First-principles data

NbGaSn2O6 (space group P4/mmm) by SevenNet-l3i5 (machine-learned potential) -> formation enthalpy -1.71 eV atom⁻¹
Hf3Ta3C2N (space group P3) by SevenNet-l3i5 (machine-learned potential) -> cell volume per atom 15.0 Å^3/atom
Ga5AlN6 (space group P3m1), -1% biaxial strain in the (0001) plane by PBEsol -> calculated minimum direct band gap 2.149 eV
NbRuO4 (space group Cmmm), -0.8% uniaxial deformation along [100] by PBE -> magnetic moment per atom 0.16 Bohr magnetons per atom
Fe4GeSi4 (space group P21/m) by PBE -> magnetic moment per atom 0.30 Bohr magnetons per atom
TiIn (space group P4/mmm) by PET-OMAD-S (machine-learned potential) -> wavenumber of the lowest-lying optical phonon at the Brillouin zone centre (negative if imaginary) 168.4 cm-1
VNbTiHfN4 (space group P2/m) by PBEsol -> calculated band gap Eg 0.00 eV
C2Si (space group P3m1) by PET-OMat-S (machine-learned potential) (remark: without LO-TO splitting) -> highest phonon wavenumber at q = 0 (without LO–TO splitting) 1094 cm-1
rutile tin dioxide (space group P42/mnm), +1.5% strain along the [100] axis, no transverse cell relaxation by r²SCAN -> elastic strain energy 1.846 meV atom⁻¹, σ (uniaxial, tension positive) 3.800 GPa
CoPtGe (space group F-43m) by PET-OMat-S (machine-learned potential) (remark: without LO-TO splitting) -> highest phonon wavenumber at q = 0 (without LO–TO splitting) 245 cm-1
TiWSi2 (space group Pm), +1.6% uniaxial deformation along [100] by PBEsol -> cell volume per atom 14.4 Å^3/atom
SnTiCa2O6 (space group I4/m) by PBEsol -> CBM effective mass 0.75 m₀
AlMo2W (space group Ama2), -2.4% uniaxial deformation along [001] by MACE-MPA-0 (machine-learned potential) -> cell volume per atom 15.2 Å^3/atom
SnGe2SiO8 (space group Cmmm), -0.5% uniaxial deformation along [100] by PBEsol -> cell length a 6.204 Å, unit cell dimension b 6.343 Å, lattice constant c 5.877 Å, density 6.032 g/cm³, ⟨dNN⟩ 1.859 Å, min. Si–1NN distance 1.779 Å
ordered Al0.2Sc0.8N (space group R-3m), +2% biaxial strain in (0001), no Poisson relaxation by LDA (remark: doubtful: the gap is so narrow that the bands may be crossed or inverted) -> calculated band gap Eg 0.05 eV
NiPtTe2 (space group R3m), (0001) biaxial strain, ε = +0.75% by optB88-vdW -> calculated band gap Eg 0.00 eV
IGZO (space group R3m), (0001) biaxial strain, ε = +2% by r²SCAN (remark: doubtful) -> directional harmonic mean hole mass ⟨1/mh*⟩⁻¹ 1.232 m₀
ordered Ge0.5Si0.5O2 (space group C2), (001) biaxial strain, ε = -2% by PET-MAD-S 1.6 (machine-learned potential) -> elastic strain energy 2.831 meV atom⁻¹, ⟨σ∥⟩ (tension positive) -1.490 GPa
MnCoTl3O8 (space group P21/m) by PBE+U -> magnetic moment per atom 0.01 Bohr magnetons per atom
ordered CdS0.8Se0.2 (space group Imm2) by LDA -> calculated minimum direct band gap 0.584 eV
cubic perovskite barium zirconate, input structure: Amm2 (No. 38) by optB86b-vdW (remark: doubtful: it includes the strain energy of another functional's geometry) -> energy relative to the P63/mmc phase -66.80 meV atom⁻¹
SnTi2SrO6 (space group P4/mmm) by PBEsol -> cell volume per atom 11.8 Å^3/atom
Ge11Sn3 (space group Cm) by PBE (remark: doubtful: it includes the strain energy of another functional's geometry) -> formation enthalpy 0.04 eV atom⁻¹
zinc phosphide (space group Ia-3) by PBEsol -> calculated minimum direct band gap 0.222 eV; vs observed: Zn3P2 (P42/nmc): band gap = 1.5 eV (300 K, direct)
Cr3Si-type PtNb3 by PET-OMAD-S (machine-learned potential) -> cell volume per atom 16.9 Å^3/atom; vs observed: volume = 17.13 Å³/atom (diffraction)
cubic LaAlO3 (space group Pm-3m), +1.12% shear strain between [001] and [110] by PBE (remark: doubtful) -> directional harmonic mean hole mass ⟨1/mh*⟩⁻¹ 0.922 m₀
B2NP (space group Pmm2) by PBE (remark: doubtful: it includes the strain energy of another functional's geometry) -> formation enthalpy -0.25 eV atom⁻¹
VTaK2O6 (space group P4/mmm) by r²SCAN -> formation enthalpy -2.59 eV atom⁻¹
WMo3O8 (space group P2/m) by PBEsol -> formation enthalpy -2.01 eV atom⁻¹
β-sodium disulfide (space group P63/mmc), P = 6 GPa by r²SCAN -> CBM effective mass 0.60 m₀
tantalum nitride (space group P63/mmc) by PBE -> wavenumber of the lowest-lying optical phonon at the Brillouin zone centre (negative if imaginary) 116.0 cm-1
AlIn5N6 (space group P31m) by PBEsol -> θD from the mean sound velocity 421.3 K